Calculated properties

Q: What does GGA-PBEsol give for AuAlS2 (space group P42/m)?
A: The reciprocal of the direction-averaged inverse hole effective mass is 0.738 mₑ, the shear modulus (VRH average) is 8.00 GPa, the Young's modulus (Voigt–Reuss–Hill average) is 19.86 GPa, the elastic stiffness c11 is 15.51 GPa and the elastic stiffness c12 is 3.48 GPa.

Q: What does revM11 give for ZnAs (zinc monoarsenide) (space group Pbca) (P = 16 GPa)?
A: The computed VBM–CBM gap is 5.1 eV.
Experimentally, ZnAs (Pbca) at ambient pressure has a band gap of 0.9 eV (diffuse reflectance).

Q: What does r2SCAN meta-GGA give for Hf2ZrMoSi2 (space group Fmm2)?
A: The average volume per atom is 18 Å³/atom.

Task: estimate the r2SCAN meta-GGA result for CsRb3Ni2O4 (space group Amm2).
Answer: maximum phonon frequency at Γ (simulation cell) 848.7 1/cm, max. atomic spin moment ms 1.317 μB and excess enthalpy over a mechanical mixture of I4/mmm Cs2NiO2 and I4/mmm Rb2NiO2 7.932 meV atom⁻¹

Task: estimate the HSE06 hybrid DFT result for Rb2CaCl2I2 (space group I4/mmm) (biaxially strained by +2% in the (001) plane).
Answer: computed minimum direct band gap 5.092 eV

Q: What does r2SCAN meta-GGA give for Rb3Bi3Te2SSe3 (space group Cm)?
A: The average bond length from Rb to its 6 closest atoms is 3.512 Å.

Task: estimate the MACE-MPA-0 (machine-learned potential) result for TiGeO4 (space group C2221).
Answer: heat of formation -2.5 eV/atom

Q: What does GGA-PBEsol give for MgSc2Ru (space group P4/mmm)?
A: The N(E) within ~0.2 eV of EF is 0.535 states/eV per atom and the mean magnitude of the group velocity on the Fermi surface is 3.520 10⁵ m/s.

Task: estimate the GGA-PBEsol result for Cd2Zn4S3Se3 (space group P3m1) (+1% biaxial strain in the (10-10) plane).
Answer: average volume per atom 23 Å³/atom

Q: What does WC give for W2Mo3C5 (space group P-6m2)?
A: The computed VBM–CBM gap is 0.0 eV.

Q: What does HSE06 hybrid DFT give for PdAuCuIn (space group P-1)?
A: The computed VBM–CBM gap is 0.0 eV.

Task: estimate the PET-OMAD-S (machine-learned potential) result for BaMgO2 (space group Cmcm).
Answer: elastic-constant Debye temperature TD 361.7 K

Task: estimate the DFT-LDA result for GaSbTeO6 (space group P312) (remark: doubtful: it relaxed to a cell whose proportions differ from the given one's by over 8%).
Answer: average electron effective mass 0.27 mₑ

Q: What does HSE06 hybrid DFT give for TaP (tantalum monophosphide) (space group Pnma) (remark: without LO-TO splitting)?
A: The top zone-centre optical mode is 406 1/cm.
When TaP (I41md) is measured, the highest zone-centre phonon is 411 cm⁻¹ (single crystal, Raman at room temperature).

Q: What does r2SCAN meta-GGA give for RbIrSe2 (space group R3m)?
A: The average volume per atom is 24 Å³/atom.

Task: estimate the GGA-PBEsol result for Sc3Se2P2 (space group C2/m).
Answer: N(E) within ~0.2 eV of EF 0.396 states/eV per atom, shear modulus (VRH average) 31.26 GPa, Young's modulus (Voigt–Reuss–Hill average) 79.87 GPa, Poisson's ratio (Voigt–Reuss–Hill average) 0.278, polycrystalline longitudinal elastic wave velocity vl 5.050 km s⁻¹ and transverse sound velocity vt of the polycrystalline aggregate 2.801 km s⁻¹

Task: estimate the GGA-PBEsol result for Cd2MnS3 (space group P63mc) (remark: not the ground state).
Answer: average volume per atom 23 Å³/atom

Q: What does GGA-PBEsol give for IrCuAl6 (space group P4/mmm)?
A: The average volume per atom is 14 Å³/atom.

Q: What does GGA-PBEsol give for GaAl3NAs3 (space group P3m1)?
A: The average volume per atom is 19 Å³/atom.

Task: estimate the r2SCAN meta-GGA result for MoPt2 (space group I4/mmm) (remark: doubtful: the average over energy may be far from the value at the Fermi level itself, and can even change the other way).
Answer: N(E) within ~0.2 eV of EF 0.703 states/eV per atom

Q: What does GGA-PBEsol give for InAl3AsSb3 (space group Cm) (P = 3 GPa)?
A: The lowest optical phonon frequency at Γ (imaginary shown as negative) is 28.66 1/cm.

Q: What does PET-OMat-S (machine-learned potential) give for ZrNbCN (space group P21/m)?
A: The lowest optical phonon frequency at Γ (imaginary shown as negative) is 127.5 1/cm.

Q: What does DFT-LDA give for MgY2SiO6 (space group R-3)?
A: The computed VBM–CBM gap is 5.3 eV.

Q: What does r2SCAN meta-GGA give for fcc platinum ([111] axis strained by +3%, remaining dimensions unchanged)?
A: The N(E) within ~0.2 eV of EF is 1.782 states/eV per atom, the mean magnitude of the group velocity on the Fermi surface is 4.186 10⁵ m/s, the isotropically averaged Drude plasma energy is 8.740 eV, the ħω_p,ab is 8.969 eV, the Drude plasma frequency for light polarized along c is 8.262 eV and the (ρλ)_avg over directions is 3.718 10⁻¹⁶ Ω m².
In experiments on unstrained Pt (Fm-3m), the plasma energy is 5.15 eV (Drude fit by eye to infrared optical constants). In experiments on unstrained Pt (fcc, Fm-3m), the plasma energy is 5.15 eV (optical).